Calculated properties

Calculations on Mn2NaH3O (space group I-4m2, tetragonal) with r²SCAN yield a mean atomic volume of 10.9 Å^3/atom. Calculations on cohenite (Fe3C) with r²SCAN yield a mean atomic volume of 9.7 Å^3/atom. In experiments on it, the volume is 9.66 Å³/atom (4 K, diffraction). Calculations on TaCrF8 (space group C2/c, monoclinic) with r2SCAN+U yield a mean atomic volume of 17.4 Å^3/atom. Calculations on SnBi2K2Se6 (space group P-31m, trigonal) with r2SCAN+rVV10 yield a mean atomic volume of 30.7 Å^3/atom. With r2SCAN+U, we obtain for VAsO4 (space group Cmmm, orthorhombic) a mean atomic volume of 9.7 Å^3/atom. Calculations on Li5GeN3 (space group C2/m, monoclinic) with r2SCAN+rVV10 yield a mean atomic volume of 9.1 Å^3/atom. With GGA-PBE, we obtain for Li2BC5 (space group Cmcm, orthorhombic) a mean atomic volume of 7.8 Å^3/atom. Calculations on CuTe2I (space group P21/c, monoclinic) with r2SCAN+D3 yield a mean atomic volume of 31.4 Å^3/atom. In experiments on CuTe2I (P21/c), the volume is 30.99 Å³/atom (diffraction). Calculations on CuLuSrTe3 (space group Pnma, orthorhombic) with HSE yield a mean atomic volume of 29.4 Å^3/atom. Calculations on FeK2H6 (space group P-3m1, trigonal) (no spin) with r²SCAN yield a mean atomic volume of 11.4 Å^3/atom. Calculations on TiCrO4 (space group I41md, tetragonal) with r²SCAN yield a mean atomic volume of 9.9 Å^3/atom. Calculations on CrScBr6 (space group P-31c, trigonal) with r2SCAN+rVV10 yield a mean atomic volume of 28.4 Å^3/atom. Calculations on Au3Pd7La2 (space group R3m, rhombohedral) (no spin) with r2SCAN+rVV10 yield a mean atomic volume of 18.3 Å^3/atom. With r²SCAN, we obtain for OsBe2 (space group P-62m) a mean atomic volume of 10.8 Å^3/atom. Calculations on Tc2CsP2 (space group I4/mmm, tetragonal) with GGA-PBE yield a mean atomic volume of 23.0 Å^3/atom. Calculations on Mn4P2S (space group R-3m, rhombohedral) with r2SCAN+rVV10 yield a mean atomic volume of 16.5 Å^3/atom. With r²SCAN, we obtain for MoCaN2 (space group P63mc, hexagonal) a mean atomic volume of 11.3 Å^3/atom. Calculations on VLi4O4F (space group Cc, monoclinic) with r²SCAN yield a mean atomic volume of 10.4 Å^3/atom. Calculations on MnNa2Te2 (space group Ibam, orthorhombic) with HSE yield a mean atomic volume of 30.1 Å^3/atom. With r²SCAN, we obtain for B2 ZnSc a mean atomic volume of 18.5 Å^3/atom. When it is measured, the volume is 18.80 Å³/atom (diffraction). Calculations on Sr2NiWO6 (space group I4/m) with r²SCAN yield a mean atomic volume of 12.2 Å^3/atom. Experimentally, it has a volume of 12.22 Å³/atom (diffraction). With GGA-PBE, we obtain for ScMn6Sn6 (space group P6/mmm) a mean atomic volume of 17.4 Å^3/atom. With r²SCAN, we obtain for BiO2 (space group C2/c, monoclinic) a mean atomic volume of 14.3 Å^3/atom. Measurements on it find a volume of 13.98 Å³/atom (diffraction). With GGA-PBE, we obtain for Ag2Mg2Ba (space group I4/mmm, tetragonal) a mean atomic volume of 27.9 Å^3/atom. Calculations on CrMnLiS4 (space group Imma, orthorhombic) with GGA-PBE yield a mean atomic volume of 17.9 Å^3/atom. Calculations on K2SiN2 (space group Ibam, orthorhombic) with r²SCAN yield a mean atomic volume of 16.5 Å^3/atom. With r²SCAN, we obtain for Hg (space group P4132, cubic) a mean atomic volume of 28.3 Å^3/atom. When Hg (P21/c) is measured, the volume is 45.13 Å³/atom (diffraction). With r²SCAN, we obtain for CoNa2S2 (space group Ibam, orthorhombic) a mean atomic volume of 20.2 Å^3/atom. Calculations on Pd2RbBr5 (space group C2/c, monoclinic) with r2SCAN+rVV10 yield a mean atomic volume of 28.9 Å^3/atom. Calculations on EuO2H (space group R-3m, rhombohedral) with GGA-PBE yield a mean atomic volume of 14.0 Å^3/atom. Calculations on BiZr2Sb3 (space group P21/m, monoclinic) with r²SCAN yield a mean atomic volume of 25.0 Å^3/atom. Calculations on cubic BiBaO3 (space group Fm-3m, cubic) with r2SCANh yield a mean atomic volume of 16.6 Å^3/atom. In experiments on BiBaO3 (Fm-3m), the volume is 16.90 Å³/atom (diffraction).